Calculated properties

Within DFT (r2SCAN), TaPSe in No. 71 is found to have a volume of 18 Å³ per atom. Mo2Co in I4/mcm was studied in BEEF-vdW, where its volume equals 14 Å³ per atom. inverse perovskite Sc3InN (-1% strain applied along the [111] axis) was studied in DFT-PBEsol, where its volume equals 17 Å³ per atom. In the lab, unstrained Sc3InN (Pm-3m) shows a volume of 17.60 Å³/atom (diffraction). Within r2SCAN+D3(BJ), BaCuO2 in No. 63 is found to have a volume of 16 Å³ per atom. La2Cu3Ge in No. 25 was studied in PET-MAD-S 1.6 (machine-learned potential), where its volume equals 21 Å³ per atom. Within DFT (LDA), CaNb2O6 in No. 12 is found to have a volume of 13 Å³ per atom. In the lab, CaNb2O6 (Pbcn) shows a volume of 12.41 Å³/atom (diffraction). ZnCrF6 in No. 148 (+2.4% strain applied along the [0001] axis) was studied in DFT (r2SCAN), where its volume equals 12 Å³ per atom. Within MS2, WMo2Mn in F-43m is found to have a volume of 14 Å³ per atom. Ta2Se3 in P21/m (-3% biaxial strain in the (010) plane) was studied in PET-OMat-S (machine-learned potential), where its volume equals 20 Å³ per atom. Mg4ZnS4Se in No. 160 was studied in r2SCAN+rVV10, where its volume equals 23 Å³ per atom. Within DFT (r2SCAN), Ga2Al3N5 in No. 44 (external pressure of 5 GPa) is found to have a volume of 11 Å³ per atom. La2Cu2Sn in No. 65 was studied in DFT (r2SCAN), where its volume equals 24 Å³ per atom. Within r2SCAN+D3(BJ), Ga2SbN2As in No. 156 is found to have a volume of 17 Å³ per atom. NaTlO in No. 166 was studied in rev-vdW-DF2, where its volume equals 19 Å³ per atom. NaAg4Br5 in No. 139 was studied in vdW-DF-C09, where its volume equals 23 Å³ per atom. TaNbInC in No. 187 was studied in r2SCAN+SOC, where its volume equals 16 Å³ per atom.